Calculations on NaGaF4 (I-4m2) with PET-MAD-S 1.6 (machine-learned potential) (remark: without LO-TO splitting) yield a highest zone-center phonon of 624 cm⁻¹.
With PBEsol, we obtain for perovskite MgGeO3 (Pnma) ((001) biaxial strain, ε = +1%) (remark: without LO-TO splitting) a highest zone-center phonon of 728 cm⁻¹. As measured, unstrained MgGeO3 (R-3) has a highest zone-centre phonon of 719 cm⁻¹ (powder, 293 K, Raman spectroscopy).
With rigid-ion Morse (force field), we obtain for anatase TiO2 (I41/amd) (uniaxial strain ε = -2% along [001]) (remark: without LO-TO splitting) a highest zone-center phonon of 771 cm⁻¹. Experimentally, unstrained TiO2 (anatase, I41/amd) has a highest zone-centre phonon of 639 cm⁻¹ (powder, Raman).
With GFN1-xTB (tight binding), we obtain for InGaAlP3 (P3m1) (remark: without LO-TO splitting) a highest zone-center phonon of 408 cm⁻¹.
Calculations on MnFe2 (P-3m1) (-4.5% biaxial strain in (0001), no Poisson relaxation) with PBE (remark: without LO-TO splitting) yield a highest zone-center phonon of 309 cm⁻¹.
With vdW-DF-cx, we obtain for zinc-blende GaN (F-43m) (remark: without LO-TO splitting) a highest zone-center phonon of 533 cm⁻¹. When it is measured, the highest zone-centre phonon is 552 cm⁻¹.
With EAM (force field), we obtain for FePd3 (Pmmm) (remark: without LO-TO splitting) a highest zone-center phonon of 231 cm⁻¹.
Calculations on AgAl2Au (Cmmm) with PET-OMat-S (machine-learned potential) (remark: without LO-TO splitting) yield a highest zone-center phonon of 280 cm⁻¹.
Calculations on Ga3AsSb2 (I-4m2) (uniaxial strain ε = -2.4% along [001]) with MACE-MPA-0+D3(BJ) (machine-learned potential) (remark: without LO-TO splitting) yield a highest zone-center phonon of 236 cm⁻¹.
With PBE, we obtain for CdHgSTe (P3m1) ((0001) biaxial strain, ε = +0.8%) (remark: without LO-TO splitting) a highest zone-center phonon of 239 cm⁻¹.
Calculations on ScZr2V (Pmm2) with PET-OMat-S (machine-learned potential) (remark: without LO-TO splitting) yield a highest zone-center phonon of 216 cm⁻¹.
Calculations on ordered AlP0.4As0.6 (R3m) with SevenNet-0 (machine-learned potential) (remark: without LO-TO splitting) yield a highest zone-center phonon of 406 cm⁻¹.
Calculations on SnPb3Se2Te2 (Pm) with rVV10 (remark: without LO-TO splitting) yield a highest zone-center phonon of 125 cm⁻¹.
Calculations on WNbMo2 (C2/m) with PET-OMat-S (machine-learned potential) (remark: without LO-TO splitting) yield a highest zone-center phonon of 266 cm⁻¹.
Calculations on Ga2SeS (P-3m1) with RPBE+D3 (remark: without LO-TO splitting) yield a highest zone-center phonon of 337 cm⁻¹. Experiment gives GaSe0.5S0.5 (alloy, layered hexagonal, P63/mmc) a highest zone-centre phonon of 340 cm⁻¹ (Raman spectroscopy).
With PBEsol, we obtain for Ca2OsH6 (Fm-3m) (remark: without LO-TO splitting) a highest zone-center phonon of 1933 cm⁻¹.
Calculations on AgInCuSn (Pm) with PET-OMAD-S (machine-learned potential) (remark: without LO-TO splitting) yield a highest zone-center phonon of 197 cm⁻¹.
With r²SCAN+D3(BJ)-ATM, we obtain for WS2 (P63/mmc) (remark: without LO-TO splitting) a highest zone-center phonon of 443 cm⁻¹. Experiment gives it a highest zone-centre phonon of 438.3 cm⁻¹ (powder, 300 K, infrared reflectance).
With PBEsol, we obtain for Co2InGe (Fm-3m) (remark: without LO-TO splitting) a highest zone-center phonon of 215 cm⁻¹.
With SevenNet-0 (machine-learned potential), we obtain for Pb2TiZrO6 (P4/mmm) (remark: without LO-TO splitting) a highest zone-center phonon of 770 cm⁻¹.
With RPBE, we obtain for WC-type MoC (at a pressure of 9 GPa) (remark: without LO-TO splitting) a highest zone-center phonon of 614 cm⁻¹.
Calculations on ZrMoN2 (P-6m2) with MACE-MPA-0 (machine-learned potential) (remark: doubtful: it relaxed to a cell whose proportions differ from the given one's by over 8%; without LO-TO splitting) yield a highest zone-center phonon of 461 cm⁻¹.
Calculations on GaAlAsSb (R3m) ((0001) biaxial strain, ε = +1%) with PBE (remark: without LO-TO splitting) yield a highest zone-center phonon of 339 cm⁻¹.
With r²SCAN, we obtain for rock-salt ZrN (remark: without LO-TO splitting) a highest zone-center phonon of 487 cm⁻¹.